Computed values

Task: estimate the PBEsol0 result for SnSSe (space group C2/m).
Answer: calculated lowest direct bandgap 2.222 eV

Q: What does PET-OMAD-S (machine-learned potential) give for Ge5SSeTe3 (space group I4mm)?
A: The mean atomic volume is 24 Å^3/atom.

Task: estimate the PET-OMat-S (machine-learned potential) result for HfTiN2 (space group P4/mmm) (at 2 GPa) (remark: without LO-TO splitting).
Answer: highest-frequency Γ mode without LO–TO splitting 540 1/cm

Task: estimate the r2SCAN result for LiIn (space group Fd-3m).
Answer: mean atomic volume 20 Å^3/atom
Experiment gives it a volume of 19.53 Å³/atom (diffraction).

Task: estimate the PBEsol result for rutile GeO2 (under 6 GPa pressure).
Answer: calculated energy gap 1.9 eV
In the lab, GeO2 (rutile, P42/mnm) at ambient pressure shows a band gap of 4.68 eV (10 K, optical absorption).

Q: What does PW91 give for beta-PbO2 (space group P42/mnm) (-2% uniaxial strain along [001]) (remark: without LO-TO splitting)?
A: The highest-frequency Γ mode without LO–TO splitting is 572 1/cm.
As measured, unstrained PbO2 (P42/mnm) has a highest zone-centre phonon of 653 cm⁻¹ (Raman).

Task: estimate the PBE+U result for NaMn3Co4O12 (space group Im-3).
Answer: E_form -1.5 eV/atom

Q: What does PBE give for Pd2SeTe (space group P-6m2) (-1% biaxial strain in the (0001) plane)?
A: The out-of-plane strain normal to (0001) is 1.123 %.

Q: What does LDA give for a 2D sheet of MoReSe4 (-1% in-plane biaxial strain)?
A: The mean density of states in a window of roughly ±0.2 eV centred on E_F is 0.386 states/eV per atom, the elastic strain energy is 2.735 meV per atom and the mean normal membrane stress (tension positive) is -1.346 N/m.

Task: estimate the Stillinger-Weber (force field) result for Zn3SeTe2 (space group P3m1).
Answer: arithmetic mean of the Voigt and Reuss shear moduli 28.32 GPa, E_Hill 74.81 GPa, elastic modulus C11 113.7 GPa, elastic modulus C12 55.34 GPa, elastic modulus C13 45.36 GPa and elastic modulus C33 107.5 GPa

Q: What does PET-MAD-S 1.6 (machine-learned potential) give for ordered ZnS0.5Se0.5 (space group P4/nmm)?
A: The mean atomic volume is 18 Å^3/atom.

Task: estimate the PBEsol result for SrGa2H2 (space group P-3m1).
Answer: E_form -0.5 eV/atom